Transverse speed of sound: calculated and measured

Rh (Fm-3m). Calculations give 3.61 km/s with vdW-DF3-opt2, 3.444 km/s with PET-MAD-S 1.6 (machine-learned potential), 3.806 km/s with PBEsol+D3(BJ)-ATM, 2.156 km/s with CHGNet 0.3.0 (machine-learned potential), 3.778 km/s with DFT (LDA), 3.628 km/s with DFT-r2SCAN, 3.72 km/s with DFT-PBEsol and 3.555 km/s with DFT-PBE. In the lab it is 3470 m/s, or 3.47 km/s.

K (Im-3m). Calculations give 1.371 km/s with PET-OMat-S (machine-learned potential), 1.14 km/s with rVV10, 1.252 km/s with PBE+D3(BJ), 1.2 km/s with optB86b-vdW, 1.2 km/s with DFT-PBEsol, 1.18 km/s with RPBE, 1.183 km/s with DFT-PBE and 1.23 km/s with DFT-r2SCAN. Measurements give 1230 m/s, or 1.23 km/s (bcc), 1.22 km/s (293 K) and 1.12 km/s (cubic, 0 K).

rock-salt RbBr (Fm-3m). Calculations give 1.485 km/s with DFT (LDA), 1.45 km/s with BEEF-vdW, 1.413 km/s with DFT-PBE, 1.424 km/s with DFT-PBEsol, 1.49 km/s with vdW-DF2, 1.36 km/s with revPBE, 1.46 km/s with DFT-r2SCAN and 1.45 km/s with MS2. Experiment gives 1.403 km/s (isotropic speed), 1.37 km/s (B1, polycrystal) and 1.4 km/s (at 298 K).

hematite (Fe2O3). Calculations give 4.21 km/s with r2SCAN+U. Measurements give 4.16 km/s (isotropic average), 4.233 km/s (hematite) and 4.163 km/s (corundum, ceramic, ultrasonic measurement).

NaAlSi3O8 (P-1). Calculations give 3.74 km/s with DFT-r2SCAN. Measurements give 3.75 km/s (albite).

YAG (Y3Al5O12). Calculations give 4.88 km/s with DFT (LDA), 4.8 km/s with DFT-PBE, 4.84 km/s with BLYP, 4.99 km/s with DFT-r2SCAN, 4.86 km/s with rVV10, 4.84 km/s with revTPSS, 4.85 km/s with rev-vdW-DF2 and 4.82 km/s with DFT-PBEsol. In the lab it is 4.95 km/s and 5.03 km/s (garnet, single crystal).

In (I4/mmm). Calculations give 0.991 km/s with DFT (LDA), 0.67 km/s with BEEF-vdW, 0.773 km/s with DFT-PBEsol, 0.889 km/s with DFT-r2SCAN, 0.711 km/s with DFT-PBE, 1.04 km/s with optB86b-vdW, 0.796 km/s with SCAN and 0.811 km/s with optB88-vdW. Measurements give 710 m/s, or 0.71 km/s (A6 (tetragonal)).

Al (Fm-3m). Calculations give 3.22 km/s with vdW-DF3-opt2, 2.902 km/s with DFT-HSE06, 2.538 km/s with SevenNet-l3i5 (machine-learned potential), 3.4 km/s with vdW-DF-cx, 3.41 km/s with DFT-PBE, 3.954 km/s with DFT-r2SCAN, 3.491 km/s with DFT (LDA) and 3.537 km/s with DFT-PBEsol. Measurements give 3.04 km/s (polycrystal, 295 K) and 3111 m/s, or 3.111 km/s (isotropic, derived from tabulated elastic moduli).